crystal, space group, case, functional, remark, result, experiment
BeHgO2, P4_12_12, -, r2SCAN+rVV10, -, calculated electronic band gap 1.2 eV, -
Bi16FeRh7, P1, -, r2SCAN+rVV10, -, mean atomic volume 24 Å3/atom, -
Na3O12V5, P-1, element: Na, r2SCAN+U, -, average binding energy per Na atom 3.78 eV; average potential vs. Na metal for complete Na removal 3.78 V; volume change upon sodium uptake relative to the sodium-free structure 5.6 %; energy of the fully Na-extracted structure relative to competing phases 99 meV per atom; largest strain induced by complete sodium deinsertion 2.5 %, -
RaMnFe4O8, P31c, -, r2SCAN+U, -, highest magnetic moment on any atom 3.98 Bohr magnetons; volume magnetization μ_0M 0.00 T; energy by which FM order is favored over the best competing order -297 meV per magnetic atom, -
O9YZr4 (120), P1, -, r²SCAN, may be polar, γ_surf 1.0 J/m^2, -
BIr, I4_1md, -, the RPA on formation and cohesion (on r2SCAN's orbitals), -, formation energy in the random phase approximation -0.17 eV atom⁻¹; RPA cohesive energy 6.59 eV atom⁻¹, -
SiB6, C2/m, -, "a learned potential, on a structure that the potential relaxed and DFT didn't", -, "MLIP-relaxed volume (no DFT relaxation) 9.09 Å3/atom; ΔE_f with both energy and relaxation from an ML potential instead of DFT 0.217 eV atom⁻¹; machine-learned force field energy above the hull of competing phases (MLFF-optimised geometry, not optimised by DFT) 237 meV per atom", SiB6 (Pm-3m): volume = 10.06 Å³/atom (diffraction); SiB6 (phase not stated): formation enthalpy = -122 kJ/mol
A15 W, -, -, r²SCAN, -, ρ 18.92 g/cm³; E_coh 7.86 eV atom⁻¹; DOS at E_F 0.302 per eV per atom, "density = 19.1 g/cm³ (β (A15, Cr3Si type), pycnometric); W (bcc, Im-3m): cohesive energy = 200 kcal/mol, or 8.67 eV per atom"
N3ScTiV, Imm2, -, r²SCAN, -, rigidity modulus 183 GPa; modulus of elasticity 441 GPa, -
GeHfMn3Nb (10-11), P6_3mc, -, r²SCAN, -, γ_surf 2.1 J/m^2, -
S2N2, P21/c, -, HSE06+D3, -, formation enthalpy 0.7 eV atom⁻¹, formation enthalpy = 460.2 kJ/mol for S4N4
MoO3Zn, R-3c, "double counting: following, bands: r2scan, kelvin: 600", r2SCAN+DMFT at 600 K, -, fractional character of one magnetic ion type at the poorer band-gap edge from DMFT 0.00 %, -